[r2SCAN meta-GGA] AuLaSb2 in P4/nmm: calculated density = 9.070 g cm⁻³, mean NN distance = 3.034 Å, lattice parameter a = 4.447 Å, c = 10.73 Å, average nearest-neighbor distance at the 4-coordinate Au site = 2.855 Å [expt.: a = 4.436, c = 10.432 Å (diffraction)]
[r2SCAN meta-GGA] HfTi3C4 in Cmmm: calculated density = 7.143 g cm⁻³, mean NN distance = 2.187 Å, lattice parameter a = 6.241 Å, lattice parameter b = 8.821 Å, c = 3.126 Å, average nearest-neighbor distance at the 6-coordinate Hf site = 2.246 Å
[GGA-PBEsol] MnO in Cmc21: calculated density = 4.921 g cm⁻³, mean NN distance = 1.975 Å, lattice parameter a = 3.306 Å, lattice parameter b = 5.300 Å, c = 5.463 Å, average nearest-neighbor distance at the 4-coordinate O site = 1.988 Å [expt.: MnO (Fm-3m): density 5.43 g/cm³ (293 K)]
[GGA-PBEsol] LaLu2In in P4/mmm: calculated density = 9.082 g cm⁻³, mean NN distance = 3.258 Å, lattice parameter a = 3.513 Å, c = 8.941 Å, average nearest-neighbor distance at the 13-coordinate Lu site = 3.445 Å
[r2SCAN+D3(BJ)] ordered Bi2S0.5Se1.5Te in R3m: calculated density = 7.452 g cm⁻³, mean NN distance = 2.931 Å, lattice parameter a = 4.207 Å, c = 59.31 Å, mean first-shell distance at the Bi site = 2.989 Å
[r2SCAN meta-GGA] ordered Cd0.2Mg0.8S0.2Se0.8 in I-4m2: calculated density = 3.559 g cm⁻³, mean NN distance = 2.550 Å, lattice parameter a = 4.200 Å, c = 29.50 Å, average nearest-neighbor distance at the 4-coordinate Mg site = 2.548 Å
[r2SCAN meta-GGA] B3 beryllium sulfide, under biaxial strain of -1.5% in the (001) plane: calculated density = 2.402 g cm⁻³, mean NN distance = 2.097 Å, min. Be–1NN distance = 2.097 Å, d_max from Be to its first coordination shell = 2.097 Å, lattice strain perpendicular to the (001) planes = 1.158 % [expt.: unstrained BeS (F-43m): density 2.4 g/cm³ (298 K)]
[r2SCAN meta-GGA] Be5HgS3Se3 in P3m1: calculated density = 4.581 g cm⁻³, mean NN distance = 2.192 Å, lattice parameter a = 3.644 Å, c = 18.24 Å, average nearest-neighbor distance at the 4-coordinate Be site = 2.208 Å
[rVV10] Sb3GaSe3STe2 in Cm: calculated density = 5.416 g cm⁻³, mean NN distance = 2.700 Å, lattice parameter a = 19.92 Å, lattice parameter b = 4.154 Å, c = 7.117 Å, β (conventional cell) = 93.09 deg
[r2SCAN meta-GGA] AgBa4Li3Sb4 in Imm2: calculated density = 5.038 g cm⁻³, mean NN distance = 3.090 Å, lattice parameter a = 4.901 Å, lattice parameter b = 18.46 Å, c = 8.488 Å, average nearest-neighbor distance at the 3-coordinate Sb site = 2.830 Å
[r2SCAN meta-GGA] Al3B2As4Sb in R3m: calculated density = 4.272 g cm⁻³, mean NN distance = 2.274 Å, lattice parameter a = 3.837 Å, c = 47.93 Å, average nearest-neighbor distance at the 4-coordinate Al site = 2.457 Å
[r2SCAN meta-GGA] Al2GaIn3P6 in P3m1: calculated density = 3.930 g cm⁻³, mean NN distance = 2.425 Å, lattice parameter a = 4.008 Å, c = 19.86 Å, average nearest-neighbor distance at the 4-coordinate P site = 2.466 Å